With r2SCAN+U, we obtain for trigonal Rb4Cu6O5 (space group P31m, #157) a heat of formation of -1.00 eV/atom.
With r2SCAN, we obtain for CoBe6 (space group R-3) a heat of formation of -0.05 eV/atom.
With HSE06, we obtain for tetragonal GeO2 (space group I41/amd, #141) a heat of formation of -1.63 eV/atom. As measured, GeO2 (phase not stated) has a formation enthalpy of -580 kJ/mol (298 K).
Calculations on Hg2Ta3Se6 (space group R3m) with r2SCAN+rVV10 yield a heat of formation of -0.76 eV/atom.
With r2SCAN, we obtain for CaTh2Ni2 (space group P-6m2) a heat of formation of -0.15 eV/atom.
Calculations on LaFe6Pd2InSb24 (space group R-3) with r2SCAN yield a heat of formation of -0.13 eV/atom.
With r2SCAN, we obtain for NaSrCaGeN3 (space group C2/m) a heat of formation of -0.71 eV/atom.
Calculations on rhombohedral CaGe2(BO3)2 (space group R-3, #148) with HSE06 yield a heat of formation of -2.23 eV/atom.
Calculations on tetragonal W2Ir2InGa (space group P-4m2, #115) with r2SCAN yield a heat of formation of -0.09 eV/atom.
With r2SCAN+rVV10, we obtain for cubic MgGe3Te4 (space group Pm-3m, #221) a heat of formation of -0.27 eV/atom.
With HSE06, we obtain for hexagonal Na2AuP (space group P63/mmc, #194) a heat of formation of -0.39 eV/atom.
With r2SCAN, we obtain for triclinic Cu4B9Se9 (space group P-1, #2) a heat of formation of -0.21 eV/atom.
With r2SCAN, we obtain for rhombohedral Ba3Y4O9 (space group R32, #155) a heat of formation of -3.46 eV/atom.
With r2SCAN+rVV10, we obtain for orthorhombic BaCdSiS4 (space group Ama2, #40) a heat of formation of -1.36 eV/atom.
With r2SCAN+rVV10, we obtain for Ag3Ge5P6 (space group I-43m) a heat of formation of -0.05 eV/atom.
With r2SCAN, we obtain for pyrochlore Y2V2O7 a heat of formation of -3.26 eV/atom.
Calculations on CoSnTa2O8 (space group Immm) with r2SCAN+U yield a heat of formation of -2.57 eV/atom.
With r2SCAN, we obtain for Co3CrO6 (space group R3) a heat of formation of -1.59 eV/atom.
Calculations on tetragonal Fe3Ni2 (space group I4/mmm, #139) with r2SCAN yield a heat of formation of -0.03 eV/atom.
With r2SCAN+rVV10, we obtain for trigonal Au3BS3 (space group P-3m1, #164) a heat of formation of -0.09 eV/atom.
With r2SCAN+U, we obtain for Ag3In2V3O12 (space group Ia-3d) a heat of formation of -1.79 eV/atom.
Calculations on tetragonal Be2SeS (space group I-42d, #122) with r2SCAN yield a heat of formation of -1.07 eV/atom.
Calculations on Sc5GeS4 (space group I4/m) with r2SCAN yield a heat of formation of -1.91 eV/atom.
Calculations on orthorhombic V2Fe4GeSi (space group Pmmm, #47) with r2SCAN yield a heat of formation of -0.25 eV/atom.
With r2SCAN+U, we obtain for orthorhombic CaNi2O4 (space group Pnma, #62) a heat of formation of -1.67 eV/atom.
Calculations on tetragonal NaCa2Ga2N2F (space group I4/mmm, #139) with r2SCAN yield a heat of formation of -1.34 eV/atom.
With r2SCAN0, we obtain for rhombohedral La3Re5O22 (space group R-3, #148) a heat of formation of -2.13 eV/atom.
With r2SCAN, we obtain for C49 TiSi2 (space group Cmcm) a heat of formation of -0.54 eV/atom. In the lab, TiSi2 (Fddd) shows a formation enthalpy of -171 kJ/mol (solute-solvent drop calorimetry).
Calculations on tetragonal Zr4Nb4Ni (space group I4/mmm, #139) with r2SCAN yield a heat of formation of -0.03 eV/atom.
With r2SCAN, we obtain for monoclinic Ti5O8 (space group Cm, #8) a heat of formation of -3.16 eV/atom.
With r2SCAN, we obtain for rhombohedral Cd2TeS (space group R3m, #160) a heat of formation of -0.64 eV/atom.
Calculations on Li2Cd3SiTe3S3 (space group P1) with r2SCAN yield a heat of formation of -0.82 eV/atom.